Calculated properties

Task: estimate the HSE06 result for a Mn<sub>2</sub>TiSe<sub>4</sub>(010) slab (Cm) (3.5 Å film).
Answer: largest spin moment on one atom 4.564 μB

Task: estimate the OFR2 result for Fr<sub>3</sub>FeF<sub>6</sub> (Fm-3m).
Answer: largest spin moment on one atom 4.150 μB

Q: What does HSE06 give for BaMoF<sub>6</sub> (R-3)?
A: The largest spin moment on one atom is 1.733 μB.

Measurements on LiMnO2 (Pmmn) find an ordered moment of 3.69 μB (for Mn, at 11 K, by neutron diffraction, on a powder).
Q: What does optPBE-vdW give for LiMnO<sub>2</sub> (Fddd)?
A: The largest spin moment on one atom is 3.435 μB.

Task: estimate the PBEsol result for In<sub>6</sub>TiGa<sub>11</sub>Sb<sub>18</sub> (P1) (remark: doubtful: the moment doesn't fit the electron count, so bands are partly filled on this k-mesh).
Answer: largest spin moment on one atom 0.642 μB

Task: estimate the r2SCAN+rVV10 result for Co<sub>2</sub>Mn<sub>3</sub>O<sub>8</sub> (C2/m).
Answer: largest spin moment on one atom 2.616 μB

Task: estimate the HISS result for a NaCl-type NpS(001) slab (8.1 Å film).
Answer: largest spin moment on one atom 3.535 μB

Q: What does PBEsol give for Mg2PbMnO6 (R3)?
A: The largest spin moment on one atom is 2.489 μB.

Experiment gives UOSe (P4/nmm) an ordered moment of 2.21 μB (for U, at 4.2 K).
Q: What does HSE06 give for UOSe (P4/nmm)?
A: The largest spin moment on one atom is 1.714 μB.

Q: What does HSE12s give for a neutral Al vacancy (site 1 of 2) in montebrasite (LiHAlPO5) (36-atom host supercell) (remark: doubtful: differences from other cells or methods may come from unequal k-meshes, smearings or other settings)?
A: The largest spin moment on one atom is 0.423 μB.

Q: What does PBEsol give for Rb2PuO2Cl4 (C2/m)?
A: The largest spin moment on one atom is 1.631 μB.

Q: What does PBEsol give for a Re-on-Ti substitution (ReTi) in LiNbO3-type ZnTiO<sub>3</sub> (1 in 8) (remark: doubtful: differences from other cells or methods may come from unequal k-meshes, smearings or other settings)?
A: The largest spin moment on one atom is 1.423 μB.

Task: estimate the HSE06 result for the (100) surface of K2TiF5 (Immm) (8.0 Å film).
Answer: largest spin moment on one atom 0.776 μB

Task: estimate the AK13 result for Li<sub>2</sub>MnTeO<sub>6</sub> (R3).
Answer: largest spin moment on one atom 2.939 μB

Q: What does SOGGA11 give for Rb2K2RhO4 (C2/m)?
A: The largest spin moment on one atom is 1.549 μB.

Task: estimate the r2SCAN+D3(BJ) result for a Nb-on-Hf substitution (NbHf) in NaBiHf<sub>2</sub>O<sub>6</sub> (C2/m) (1 in 6) (remark: doubtful: differences from other cells or methods may come from unequal k-meshes, smearings or other settings).
Answer: largest spin moment on one atom 0.430 μB

Task: estimate the PBEsol result for a Li<sub>3</sub>CeSb<sub>2</sub>(10-10) slab (P-3m1) (11.8 Å film).
Answer: largest spin moment on one atom 0.952 μB

Q: What does HSE06 give for a Rh-on-Cu substitution (RhCu) in delafossite YCuO<sub>2</sub> (R-3m) (14.3% Rh) (remark: doubtful: differences from other cells or methods may come from unequal k-meshes, smearings or other settings)?
A: The largest spin moment on one atom is 1.414 μB.

Q: What does HSE06 give for a neutral N vacancy (site 1 of 2) in Sr3VN3 (Cmcm) (28-atom cell) (remark: doubtful: differences from other cells or methods may come from unequal k-meshes, smearings or other settings)?
A: The largest spin moment on one atom is 1.059 μB.

Task: estimate the HSE06 result for Sn2NiF6 (P-3).
Answer: largest spin moment on one atom 1.803 μB

Task: estimate the r2SCAN result for TiVCl<sub>6</sub> (C2/m).
Answer: largest spin moment on one atom 2.240 μB

Task: estimate the r2SCAN result for Br substituting for O (next to 2 Sc and 1 Ta) in wolframite-type ScTaO4 (P2/c) (1 in 16) (remark: doubtful: differences from other cells or methods may come from unequal k-meshes, smearings or other settings).
Answer: largest spin moment on one atom 0.275 μB

Q: What does PBEsol give for a Pb-on-Ga substitution (PbGa) in hexagonal PuGa<sub>3</sub> (1 in 18) (remark: not the ground state; doubtful: the result may have an error that comes from the set-up or the analysis)?
A: The largest spin moment on one atom is 4.832 μB.

Q: What does PBEsol give for La<sub>2</sub>RhCo<sub>3</sub>As<sub>4</sub> (P-4m2) (remark: doubtful: the k-mesh, or the interpolation on it, may be too coarse)?
A: The largest spin moment on one atom is 0.653 μB.

Task: estimate the HSE06 result for a Rb<sub>2</sub>PuCl<sub>6</sub>(10-10) slab (P-3m1) (18.8 Å film).
Answer: largest spin moment on one atom 3.910 μB

Task: estimate the PBEsol result for the (10-10) surface of AgCuF6 (R-3) (4.5 Å film).
Answer: largest spin moment on one atom 0.000 μB

Q: What does PBEsol give for the RbMoPO5Cl(1 0 0) surface (P4/nmm) (12.9-Å-thick slab)?
A: The largest spin moment on one atom is 0.371 μB.

Task: estimate the TASK result for a HoVO<sub>4</sub>(100) slab (I4<sub>1</sub>/amd) (7.1 Å film).
Answer: largest spin moment on one atom 3.875 μB

Q: What does HSE06 give for a K<sub>2</sub>CuVS<sub>4</sub>(100) slab (Fddd) (6.7 Å film)?
A: The largest spin moment on one atom is 2.051 μB.

Task: estimate the r2SCAN+D3(BJ) result for a Zr-on-Bi substitution (ZrBi) (site 2 of 2) in SrBi<sub>2</sub>O<sub>4</sub> (C2/m) (1 in 8) (remark: doubtful: differences from other cells or methods may come from unequal k-meshes, smearings or other settings).
Answer: largest spin moment on one atom 0.127 μB

Q: What does vdW-DF give for CsRb<sub>2</sub>CrF<sub>6</sub> (Fm-3m)?
A: The largest spin moment on one atom is 2.728 μB.

Task: estimate the PBEsol result for the (001) surface of SmRhO3 (Pnma) (8.0 Å film).
Answer: largest spin moment on one atom 5.060 μB